r2SCAN predicts that tetragonal In4N2PAs in I-4, no. 82 (-1.5% isotropic strain within the (001) plane) (remark: doubtful: the gap is so narrow that the bands may be crossed or inverted) has a calculated band gap of 0.0 eV.
HSE06 predicts that rhombohedral Cd4SSe2Te in R3m, no. 160 has a calculated band gap of 0.8 eV.
LDA predicts that monoclinic lead metaniobate (PbNb2O6) in C2/m, no. 12 has a calculated band gap of 2.5 eV.
When unstrained Ca2V2O7 (P-1) is measured, the band gap is 2.67 eV (powder, UV-visible absorption edge). HSE06 gives triclinic calcium pyrovanadate (Ca2V2O7) in P-1, no. 2 (+1.5% strain applied along the [010] axis) a calculated band gap of 4.5 eV.
LDA gives Sc2InYN4 in P2/m a calculated band gap of 0.7 eV.
B3LYP gives tetragonal KTlH2Br4 in I422, no. 97 a calculated band gap of 4.9 eV.
GW (G₀W₀@r2SCAN) predicts that wolframite indium tantalate in P2/c, no. 13 has a calculated band gap of 5.4 eV.
Experimentally, SnS2 (P-3m1) has a band gap of 2.28 eV (single crystal, 300 K, indirect, XPS and IPES). LDA predicts that tetragonal tin disulfide (SnS2) in P42/nmc, no. 137 has a calculated band gap of 0.7 eV.
HSE06 predicts that tetragonal GeSiCSn in P-4m2, no. 115 has a calculated band gap of 0.0 eV.
RS-DDH gives rhombohedral Cu3TaS3Te in R3m, no. 160 a calculated band gap of 2.6 eV.
HSE06 predicts that tetragonal intermetallic Ti4MoPd in P4/mmm, no. 123 has a calculated band gap of 0.0 eV.
HSE06 predicts that orthorhombic intermetallic Mo2RhPt in Pmmm, no. 47 has a calculated band gap of 0.0 eV.
r2SCAN predicts that BaBeAsH in P3m1 has a calculated band gap of 1.8 eV.
HSE06 predicts that tetragonal intermetallic LaScGa2 in P4/mmm, no. 123 (+0.5% strain applied along the [001] axis) has a calculated band gap of 0.0 eV.
AM05 predicts that orthorhombic InAl4PAs4 in Imm2, no. 44 has a calculated band gap of 1.3 eV.
HSE06 gives SrRuO4F in C2/m (remark: doubtful) a calculated band gap of 1.4 eV.
optB88-vdW gives monoclinic indium aluminum nitride (InAl3N4) in Pm, no. 6 (+1% isotropic strain within the (010) plane) a calculated band gap of 2.0 eV.
r2SCAN+rVV10 predicts that trigonal RbZnSbCl6 in P312, no. 149 has a calculated band gap of 3.7 eV.
In the lab, WTe2 (Pmn21) shows a band gap of 0.07 eV (nanostructure, 1 layer, micro-focus laser ARPES at 30-40 K). HSE06 predicts that 2H-tungsten ditelluride (+2% strain applied along the [0001] axis) has a calculated band gap of 1.3 eV.
MGGAC predicts that rhombohedral Cd5SSe4 in R3m, no. 160 has a calculated band gap of 1.8 eV.
HSE06 gives orthorhombic intermetallic Ta5Ru in Cmmm, no. 65 a calculated band gap of 0.0 eV.
WC predicts that monoclinic indium gallium sulfide (InGaS2) in P21/m, no. 11 has a calculated band gap of 0.6 eV.
HISS gives tetragonal intermetallic ZrVRu2 in P4/mmm, no. 123 a calculated band gap of 0.0 eV.
GFN1-xTB (tight binding) gives tetragonal tin silicide (SnSi7) in I-42m, no. 121 (at 2 GPa) a calculated band gap of 0.0 eV.
In the lab, unstrained GaP0.2As0.8 (alloy, F-43m) shows a band gap of 1.65 eV (300 K, direct, electroreflectance). HSE06 predicts that tetragonal Ga5PAs4 in I-4m2, no. 119 (+1.6% isotropic strain within the (001) plane) has a calculated band gap of 1.3 eV.
Experiment gives unstrained BaSi2 (phase not stated) a band gap of 1.3 eV (approximate value). LDA gives trigonal barium disilicide in P-3m1, no. 164 (-2.25% isotropic strain within the (11-20) plane) a calculated band gap of 0.0 eV.
Experiment gives InP (phase not stated) a band gap of 1.35 eV (p-type layer). HSE06 gives InP in Cmc21 a calculated band gap of 1.4 eV.
r2SCAN gives triclinic Cs3LuBrCl5 in P1, no. 1 a calculated band gap of 5.4 eV.
LDA gives InGa2P3 in I-4m2 (at 2 GPa) a calculated band gap of 1.3 eV.
HISS predicts that tetragonal hafnium scandium gallium antimonide (HfSc3Ga4Sb4) in I4mm, no. 107 (constrained to the HfTi3Ga4Sb4 lattice) has a calculated band gap of 0.0 eV.
r2SCAN gives VGe in P213 (on the lattice of TaGe) a calculated band gap of 0.0 eV.
WC predicts that Mn2CoGe in F-43m (remark: doubtful) has a calculated band gap of 0.0 eV.